{"formula": "cubic NbCo₂Sn", "xc": "vdW-DF-cx", "volume [Å³/atom]": 14.4, "observed": "volume = 14.56 Å³/atom (diffraction)"}
{"formula": "Hf2TiPt9", "sg": "P-3m1", "case": "-2.25% biaxial strain in the (0001) plane", "xc": "r2SCAN meta-GGA", "volume [Å³/atom]": 15.3}
{"formula": "ordered Na₂AuP₀.₅As₀.₅", "sg": "#38", "xc": "r2SCAN meta-GGA", "volume [Å³/atom]": 21.9}
{"formula": "Rb₃TaTeSePo₂", "sg": "#8", "xc": "DFT (PBEsol)", "volume [Å³/atom]": 41.4}